BeZn3Te4 [P-43m] (+1.5% biaxial strain in the (001) plane) was studied in MACE-MPA-0 (machine-learned potential), where its V/N equals 28.3 A^3/atom.

BaSr₃AsSe₂I [Pm] was studied in DFT (r2SCAN), where its V/N equals 34.6 A^3/atom.

Within DFT (PBEsol), RaPbSO₆ [P312] is found to have a lowest zone-center optical phonon frequency (negative if imaginary) of 67.88 cm-1.

Within SevenNet-l3i5 (machine-learned potential), PdAg₃N [Pm3̄m] is found to have a bulk modulus K of 147 GPa.

YScAs₂ [R3̄m] (on the lattice of YScSb2) was studied in hybrid DFT (HSE06), where its DOS within ~0.2 eV of EF equals 0.031 states/eV per atom.

Ra₂ZnTeO₆ [Fm3̄m] was studied in DFT-LDA, where its E_f equals -2.22 eV atom⁻¹.

Within vdW-DF2, Sn₂ZrSe₆ [R3̄] is found to have a DOS within ~0.2 eV of EF of 0.442 states/eV per atom.

Within DFT (r2SCAN), Ga4AlN5 [I-4] (remark: without LO-TO splitting) is found to have a highest Γ-point phonon frequency of 712 cm-1.

Within hybrid DFT (HSE06), low-pressure Mg₃BN₃ is found to have a cell length a of 3.530 angstrom, a lattice constant c of 16.03 angstrom, a calculated density of 2.414 g/cc, an average distance from each atom to its closest neighbor of 1.737 angstrom, a shortest Mg–neighbor distance in the first coordination shell of 2.036 angstrom and a d_max from Mg to its first coordination shell of 2.135 angstrom. Experimentally, Mg3BN3 (P63/mmc) has a = 3.545, c = 16.035 Å (diffraction) and a density of 2.4 g/cm³ (hexagonal, Mg3BN3(I), low-pressure phase, calculated from lattice parameters).

Within hybrid DFT (HSE06), InGaAl2N4 [R-3m] (-1% biaxial strain in the (0001) plane) is found to have a calculated direct gap Eg,dir of 3.990 eV.

Within hybrid DFT (HSE06), GaAlB₂P₄ [Amm2] (-3% biaxial strain in the (001) plane) is found to have a d_max from P to its first coordination shell of 2.293 angstrom and a strain component in the direction normal to (001) of 1.751 %.

Within PET-MAD-S 1.6 (machine-learned potential), Mg₂Sc₂Cu₃ [R3̄m] is found to have a Hill shear modulus of 29.43 GPa, a Young's modulus E in the Hill approximation of 76.03 GPa, an elastic tensor component C11 of 108.8 GPa, an elastic tensor component C12 of 68.14 GPa, an elastic tensor component C13 of 19.18 GPa and an elastic tensor component C33 of 121.1 GPa.

Within PET-OMAD-S (machine-learned potential), MgCoGe [P4/nmm] (+1.5% biaxial strain in the (001) plane, other dimensions held) is found to have an elastic strain energy of 4.687 meV/atom and an average of the two in-plane principal stresses (tension taken as positive) of 3.293 GPa.

Within SG4, alpha-quartz GeO₂ [P3₁21] is found to have a total (electronic + ionic) dielectric constant of 6.3. In the lab, GeO2 (phase not stated) shows a static permittivity of 7.44 (in the basal plane, 298 K, infrared).

Within hybrid DFT (HSE06), Au2In3Sb [P-4m2] is found to have a lowest zone-center optical phonon frequency (negative if imaginary) of 45.03 cm-1.

Within DFT (PBEsol), KAuS3 [C2/c] (remark: without LO-TO splitting) is found to have a highest Γ-point phonon frequency of 410 cm-1.

Within hybrid DFT (HSE06), ScBiSe [I4/mmm] is found to have an E_f of -1.00 eV atom⁻¹.

V₃Cu [Pm3̄n] was studied in BEEF-vdW, where its V/N equals 13.2 A^3/atom.

Within DFT (PBEsol), MgZn₃Te₄ [P4̄3m] (-3% biaxial strain in the (110) plane) (remark: doubtful) is found to have an average high-frequency dielectric constant of 8.136 and a directionally averaged long-wavelength refractive index of 2.852.

Mg₆ZnO₇ [I4/mmm] (+1.6% biaxial strain in the (110) plane) was studied in rigid-ion Morse (force field), where its elastic strain energy equals 4.594 meV/atom and its average of the two in-plane principal stresses (tension taken as positive) equals 4.663 GPa.

KNaTl₂Cl₄ [P2/m] (on the lattice of KNaTl2Br4) was studied in DFT (r2SCAN) (remark: without LO-TO splitting), where its highest Γ-point phonon frequency equals 142 cm-1.

Within DFT (r2SCAN), NaGaO₂ [I4̄2d] (-2% biaxial strain in the (100) plane) is found to have an elastic strain energy of 4.547 meV/atom and an average of the two in-plane principal stresses (tension taken as positive) of -2.911 GPa.

Within HISS, LiAgAlGaS₄ [I4̄] (remark: doubtful: it includes the strain energy of another functional's geometry) is found to have an enthalpy of mixing ΔH_mix from the I4̄2m end members LiAgAl₂S₄ and LiAgGa₂S₄ of 0.634 meV/atom.

Within PBEsol+DMFT, Fe₅NiGa₂ [I4/mmm] is found to have a long-time d-shell moment in the paramagnet (maximum over sites) of 1.922 Bohr magnetons and a maximum equal-time d-shell moment of 2.394 Bohr magnetons.

Within DFT-LDA, ZnAl [R-3m] is found to have a DOS within ~0.2 eV of EF of 0.328 states/eV per atom.

Within DFT (PBEsol), tetragonal SrMoO₄ (+1.5% biaxial strain in the (100) plane) (remark: without LO-TO splitting) is found to have a highest Γ-point phonon frequency of 885 cm-1. In experiments on unstrained SrMoO4 (I41/a), the highest zone-centre phonon is 887 cm⁻¹ (powder, Raman).

Within MS-B86bl, TlK4CuO2S [P4/mmm] is found to have a V/N of 28.8 A^3/atom.

RaPdBr6 [R-3m] was studied in SCAN (remark: doubtful: it includes the strain energy of another functional's geometry), where its E_f equals -1.25 eV atom⁻¹.

Within MACE-MPA-0 (machine-learned potential), BaPtTlSn₂ [Imm2] is found to have an E_f of -0.56 eV atom⁻¹.

NbRuCo₂ [P4/mmm] was studied in hybrid DFT (HSE06), where its elastic tensor component C13 equals 185.8 GPa, its elastic tensor component C33 equals 420.5 GPa, its elastic tensor component C44 equals 188.6 GPa, its Poisson's ratio (Hill) equals 0.268, its speed of sound (longitudinal, polycrystalline) equals 6.790 km/s and its transverse sound velocity vt of the polycrystalline aggregate equals 3.824 km/s.

Within DFT (r2SCAN), Ti₂Si [I4/mcm] is found to have a resistivity ρ at 300 K of 26.3 micro-ohm cm.

Within DD-r2SCANH, Sr₂SiO₄ [Fddd] is found to have a calculated band-gap energy of 7.55 eV.